{"formula": "BaCuSn2", "sg": "No. 63", "xc": "PBE", "theoretical band gap [eV]": 0.00}
{"formula": "Ti2N2IBr", "sg": "No. 59", "xc": "HSE06", "theoretical band gap [eV]": 0.00}
{"formula": "SrBeGe", "sg": "No. 187", "xc": "r2SCAN", "theoretical band gap [eV]": 0.00}
{"formula": "chalcopyrite CdSiSb2", "xc": "HSE06", "theoretical band gap [eV]": 0.95}
{"formula": "CaAgSb", "sg": "Pnma", "xc": "HSE06", "theoretical band gap [eV]": 0.39}
{"formula": "NaH2BCO5", "sg": "No. 2", "xc": "HSE06", "theoretical band gap [eV]": 7.29}
{"formula": "Rb2AuInI6", "sg": "No. 8", "xc": "r2SCAN+rVV10", "theoretical band gap [eV]": 1.64}
{"formula": "BaCuTeF", "sg": "P4/nmm", "xc": "HSE06", "theoretical band gap [eV]": 1.90, "expt.": "band gap 2.3 eV"}
{"formula": "silicon chloride trifluoride", "sg": "No. 160", "xc": "r2SCAN", "theoretical band gap [eV]": 7.21}
{"formula": "BaSr2WO6", "sg": "No. 146", "xc": "HSE06", "theoretical band gap [eV]": 4.53}
{"formula": "Lu3SeSF5", "sg": "No. 186", "xc": "HSE06", "theoretical band gap [eV]": 3.57}
{"formula": "LiSc3Al2", "sg": "No. 164", "xc": "r2SCAN", "theoretical band gap [eV]": 0.00}